First-principles data

| compound | space group | system | functional | remark | result | lab value |
|---|---|---|---|---|---|---|
| cubic perovskite barium stannate | - | - | DFT (r2SCAN) | - | average high-frequency dielectric constant 4.349; mean long-wavelength refractive index 2.085; birefringence Δn (ne − no) 0.000 | electronic permittivity 4.3 (cubic perovskite, single crystal, 300 K, spectroscopic ellipsometry), refractive index 2.35 (cubic perovskite, single crystal, at 355 nm) |
| Be₄Se₃O | No. 215 | - | DFT (PBEsol) | - | average high-frequency dielectric constant 6.162; mean long-wavelength refractive index 2.482; birefringence Δn (ne − no) 0.000 | - |
| CsKH₂S₂ | No. 6 | (100)-plane biaxial strain: -2% | DFT (PBEsol) | - | average high-frequency dielectric constant 3.000; mean long-wavelength refractive index 1.732 | - |
| Cu₂Al₂S₃Te | No. 5 | (100)-plane biaxial strain: +2.25% | DFT (PBEsol) | doubtful | average high-frequency dielectric constant 7.939; mean long-wavelength refractive index 2.818 | - |
| CdBeSSe | No. 31 | under biaxial strain of +2.4% in the (001) plane, other dimensions fixed | r²SCAN+D4 | - | average high-frequency dielectric constant 5.608; mean long-wavelength refractive index 2.368 | - |
| Li2LaInO4 | I-42m | - | PBEsol+D3(BJ) | - | average high-frequency dielectric constant 4.361; mean long-wavelength refractive index 2.088; birefringence Δn (ne − no) 0.019 | - |
| MgS | P42/mnm | - | DFT (r2SCAN) | - | average high-frequency dielectric constant 3.619; mean long-wavelength refractive index 1.903; birefringence Δn (ne − no) -0.003 | MgS (Fm-3m): refractive index 2.268 (at 589 nm, 298 K); MgS (rock salt, Fm-3m): electronic permittivity 5.1 |
| RaPbSeO₆ | No. 149 | - | DFT-LDA | - | average high-frequency dielectric constant 4.094; mean long-wavelength refractive index 2.023 | - |
| ordered Sr₀.₅Ca₀.₅Cl₂ | No. 65 | - | DFT (PBEsol) | - | average high-frequency dielectric constant 2.743; mean long-wavelength refractive index 1.656 | - |
| SrAu₂O₂ | No. 141 | - | LDA+U | doubtful | average high-frequency dielectric constant 7.585; mean long-wavelength refractive index 2.754 | - |
| PbSbNO2 | Ima2 | - | DFT (PBEsol) | doubtful | average high-frequency dielectric constant 12.47; mean long-wavelength refractive index 3.532 | - |
| Cs₂H₂FCl₃ | No. 42 | uniaxial strain ∥ [100]: +1.2% | DFT (PBEsol) | - | average high-frequency dielectric constant 2.436; mean long-wavelength refractive index 1.561 | - |
| In2Ga2AlAs2P3 | Cm | - | DFT (PBEsol) | doubtful | average high-frequency dielectric constant 11.44; mean long-wavelength refractive index 3.383 | - |
| CsRb₂Mg₃H₉ | No. 160 | - | DFT (r2SCAN) | - | average high-frequency dielectric constant 3.197; mean long-wavelength refractive index 1.788; birefringence Δn (ne − no) 0.015 | - |
| Mg₂Zn₂CdS₅ | No. 8 | - | DFT (PBEsol) | - | average high-frequency dielectric constant 5.260; mean long-wavelength refractive index 2.293 | - |
| Mg2BeHgZn2TeS5 | P1 | - | DFT (PBEsol) | - | average high-frequency dielectric constant 6.348; mean long-wavelength refractive index 2.519 | - |
| Zn₄SeS₃F₄ | No. 1 | - | DFT (r2SCAN) | - | average high-frequency dielectric constant 3.361; mean long-wavelength refractive index 1.833 | - |
| MgZn₅S₂Se₄ | No. 8 | uniaxial strain ∥ [001]: -1.5% | r²SCAN+D3(BJ)-ATM | - | average high-frequency dielectric constant 5.650; mean long-wavelength refractive index 2.377 | - |
| MgBiS2I | C2/m | - | DFT (r2SCAN) | doubtful: differences from other cells or methods may come from unequal k-meshes, smearings or other settings | average high-frequency dielectric constant 6.952 | - |
| Na₂LaBiSe₃S | No. 6 | - | DFT (r2SCAN) | - | average high-frequency dielectric constant 6.621; mean long-wavelength refractive index 2.573 | - |
| Ba₂La₄S₅O₃ | No. 8 | - | DFT (r2SCAN) | - | average high-frequency dielectric constant 4.513; mean long-wavelength refractive index 2.124 | - |
| Na₂YBiTe₃Se | No. 6 | - | DFT (PBEsol) | - | average high-frequency dielectric constant 9.561; mean long-wavelength refractive index 3.092 | - |
| SrO2 | I4/mmm | - | r²SCAN+D3(BJ) | - | average high-frequency dielectric constant 3.102; mean long-wavelength refractive index 1.761; birefringence Δn (ne − no) 0.082 | - |
| ordered Ga₀.₄Al₀.₆As | No. 119 | - | DFT (PBEsol) | doubtful | average high-frequency dielectric constant 10.98; mean long-wavelength refractive index 3.313 | - |